Computed values

Within PET-OMat-S (machine-learned potential), the Ir-Co compound IrCo4 (#87) is found to have a Hill shear modulus of 96.51 GPa, an E_Hill of 234.0 GPa, an elastic stiffness c11 of 243.1 GPa, an elastic stiffness c12 of 71.76 GPa, an elastic stiffness c13 of 96.62 GPa and an elastic stiffness c33 of 204.6 GPa. Within PET-MAD-S 1.6 (machine-learned potential), lithium radium rhenium oxide (LiRa2ReO6) (#225) is found to have an average volume per atom of 13.7 Å^3/atom. Within MACE-MPA-0 (machine-learned potential), HfZr3Ni2Ge2Si2 (#8) (-4.5% equibiaxial strain in (010), other strain components zero) is found to have a strain energy per atom of 80.91 meV/atom and a mean in-plane stress (negative in compression) of -19.60 GPa. orthorhombic Ta3N5 (+3% strain applied along the [100] axis) was studied in DFT (r2SCAN), where its m_h* (harmonic average over directions) equals 0.590 m_e, its strain energy per atom equals 9.767 meV/atom and its uniaxial stress (+ tensile, − compressive) equals 8.443 GPa. When unstrained Pr2O3 (P321) is measured, the volume is 15.40 Å³/atom (diffraction). Within DFT-PBEsol, praseodymium oxide (Pr2O3) (#164) (-1.2% equibiaxial strain in (11-20)) is found to have an average volume per atom of 14.3 Å^3/atom. C7H4F2Se (#11) (1 GPa) was studied in DFT (LDA) (remark: doubtful), where its m_h* (harmonic average over directions) equals 3.629 m_e. Within EAM (force field), the Fe-Ni-Pd compound Fe2Ni5Pd5 (#25) (Pmm2 ordering, 38% unlike pairs) is found to have a configurational energy relative to the ordered Pmmm structure containing 67% unlike pairs of -12.51 meV/atom. Within vdW-DF-cx, D019 WIr3 is found to have a DOS within ~0.2 eV of E_F of 0.540 states/eV per atom.